{"compound": "Pd5ScAs", "space_group": "P4/mmm, No. 123", "method": "DFT (r2SCAN)", "unit-cell parameter a [angstrom]": 4.007, "c-axis length [angstrom]": 6.984, "mass density [g/cm³]": 9.655, "avg. NN distance rNN [angstrom]": 2.597}
{"compound": "CdPt2CaSr", "space_group": "Imm2, No. 44", "method": "DFT (PBEsol)", "remark": "without LO-TO splitting", "maximum zone-center phonon frequency (no LO-TO splitting) [cm^-1]": 181}
{"compound": "MnRuTe4", "space_group": "P2/m, No. 10", "method": "rVV10", "E_f [eV/atom]": -0.12}
{"compound": "Pt4Ir", "space_group": "I4/m, No. 87", "system": "+2% [110] uniaxial strain", "method": "DFT (LDA)", "cell volume per atom [A^3/atom]": 14.7}
{"compound": "BaPdAlSi2", "space_group": "I-4m2", "system": "on the lattice of CaPdAlSi2", "method": "DFT (PBEsol)", "computed energy gap [eV]": 0.00}
{"compound": "AlCuTi2", "space_group": "Amm2, No. 38", "method": "hybrid DFT (HSE06)", "cell volume per atom [A^3/atom]": 15.5}
{"compound": "V2CaO4", "space_group": "Fd-3m, No. 227", "method": "DFT (PBEsol)", "cell volume per atom [A^3/atom]": 11.7, "experimental value": "V2CaO4 (Pnma): volume 10.54 Å³/atom (diffraction)"}
{"compound": "Bi3GaSe3Te3", "space_group": "Pm, No. 6", "method": "rVV10", "remark": "doubtful: the gap is so narrow that the bands may be crossed or inverted", "computed energy gap [eV]": 0.08}
{"compound": "GeC2N2S2", "space_group": "P-1, No. 2", "method": "r²SCAN+rVV10", "me* [m_e]": 0.94}
{"compound": "SnHfS2Te2", "space_group": "P3m1, No. 156", "method": "rVV10", "remark": "without LO-TO splitting", "maximum zone-center phonon frequency (no LO-TO splitting) [cm^-1]": 292}
{"compound": "AuYS2", "space_group": "R-3m, No. 166", "method": "DFT (r2SCAN)", "cell volume per atom [A^3/atom]": 26.7}
{"compound": "Zr3SnSTe7", "space_group": "P3m1, No. 156", "method": "r²SCAN+rVV10", "mass density [g/cm³]": 5.982, "avg. NN distance rNN [angstrom]": 2.858, "unit-cell parameter a [angstrom]": 3.977, "c-axis length [angstrom]": 26.70, "⟨d⟩ from the Sn site to its 6 NNs [angstrom]": 2.915}
{"compound": "Ta4RhCu", "space_group": "Cmmm", "method": "optB86b-vdW", "density of states within about 0.2 eV of the Fermi energy [states/eV per atom]": 1.013}
{"compound": "Zn2SnCdTe4", "space_group": "I-4, No. 82", "system": "+0.75% [001] uniaxial strain", "method": "r²SCANh", "computed energy gap [eV]": 1.02}
{"compound": "GaTiB", "space_group": "P-6m2, No. 187", "system": "(0001) in-plane biaxial strain of -0.5%", "method": "DFT (r2SCAN)", "minimum optical phonon frequency ω_min at the Γ point (imaginary modes negative) [cm^-1]": 58.68}
{"compound": "HgSiF6 (mercuric hexafluorosilicate)", "space_group": "R-3, No. 148", "method": "DFT (PBEsol)", "remark": "doubtful", "orientationally averaged effective hole mass (harmonic average) [m_e]": 2.678}
{"compound": "TlAsF6", "space_group": "R-3", "system": "+3% biaxial strain in the (11-20) plane", "method": "DFT (PBEsol)", "strain energy Es [meV per atom]": 2.188, "avg. in-plane stress (+ = tension) [GPa]": 0.661}
{"compound": "RhBa2", "space_group": "Fm-3m, No. 225", "method": "hybrid DFT (HSE06)", "minimum optical phonon frequency ω_min at the Γ point (imaginary modes negative) [cm^-1]": 66.64}
{"compound": "Cs5F4Cl", "space_group": "C2/m, No. 12", "system": "shear strain of +1.12% between the [100] and [010] directions", "method": "DFT (PBEsol)", "static k value": 13.0}
{"compound": "zincblende beryllium selenide", "system": "shear strain of +1.5% between the [001] and [110] directions", "method": "PET-OMat-S (machine-learned potential)", "isotropic average of the lattice thermal conductivity tensor at room temperature [W/(m·K)]": 106.3, "directionally averaged lattice thermal conductivity at room temperature without isotope scattering [W/(m·K)]": 260.6}
{"compound": "CaGeTe2", "space_group": "R-3m", "method": "DFT (PBEsol)", "bulk modulus K [GPa]": 47}
{"compound": "Ga2BP3", "space_group": "Cmc21, No. 36", "method": "LC-ωPBE", "computed minimum direct band gap [eV]": 6.820}
{"compound": "NbZrS3Te", "space_group": "P3m1", "method": "DFT (LDA)", "density of states within about 0.2 eV of the Fermi energy [states/eV per atom]": 0.571}
{"compound": "Sc4PdNi2Cu", "space_group": "R-3m", "system": "+1.5% shear strain between [0001] and [1-100]", "method": "DFT (r2SCAN)", "avg. NN distance rNN [angstrom]": 2.758, "minimum first-shell coordination distance d_min of Cu [angstrom]": 2.748, "first-shell Cu bond distance (max.) [angstrom]": 2.778}
{"compound": "ordered Mg0.25Hg0.75S0.5Te0.5", "space_group": "R3m, No. 160", "method": "DFT (r2SCAN)", "cell volume per atom [A^3/atom]": 29.7}
{"compound": "SnScTe", "space_group": "P4/nmm, No. 129", "system": "at a pressure of 1 GPa", "method": "r²SCAN+SOC", "density of states within about 0.2 eV of the Fermi energy [states/eV per atom]": 0.461}
{"compound": "FeMn5", "space_group": "P-62m, No. 189", "system": "shear strain of +2.25% between the [11-20] and [1-100] directions", "method": "DFT (PBEsol)", "computed energy gap [eV]": 0.00}
{"compound": "CaAl2O4 (monocalcium aluminate)", "space_group": "P21/m, No. 11", "method": "SevenNet-0 (machine-learned potential)", "minimum optical phonon frequency ω_min at the Γ point (imaginary modes negative) [cm^-1]": 127.4}
{"compound": "ordered ZrTiGe0.5Si0.5", "space_group": "P4mm, No. 99", "system": "(001) biaxial strain, ε∥ = +2%, ε⊥ = 0", "method": "PET-OMat-S (machine-learned potential)", "minimum optical phonon frequency ω_min at the Γ point (imaginary modes negative) [cm^-1]": 117.2}
{"compound": "ordered BeSe0.4Te0.6", "space_group": "I-4m2, No. 119", "system": "at a pressure of 12 GPa", "method": "PET-OMat-S (machine-learned potential)", "cell volume per atom [A^3/atom]": 17.7}
{"compound": "RbCl2F", "space_group": "P4/mmm, No. 123", "method": "SCAN", "remark": "doubtful", "orientationally averaged effective hole mass (harmonic average) [m_e]": 2.313}
{"compound": "Mo2Nb", "space_group": "Cmme, No. 67", "method": "DFT (PBEsol)", "minimum optical phonon frequency ω_min at the Γ point (imaginary modes negative) [cm^-1]": 72.10, "electron-phonon coupling strength λ": 0.345, "300 K electron mean free path [nm]": 11.79}